formula; space group; system; theory; elastic stiffness constant C44 [GPa]; highest spin moment of any atom [μ_B]; ν_VRH; polycrystalline longitudinal sound velocity [km s⁻¹]; isotropic aggregate V_S [km s⁻¹]; θ_D^el [K]; observed
Sr₂RuZnO₆; No. 87; -; HISS; 75.03; 1.219; 0.312; 6.391; 3.342; 486.1; -
Mn₃Ge; No. 223; lattice parameters set to Mo₃Ge values; DFT (r2SCAN); 30.69; 3.740; 0.266; 4.665; 2.635; 353.8; unstrained Mn3Ge (hexagonal, breathing kagome, P63/mmc): ordered moment = 2.2 μB (for Mn, 10 K, polarized neutron diffraction)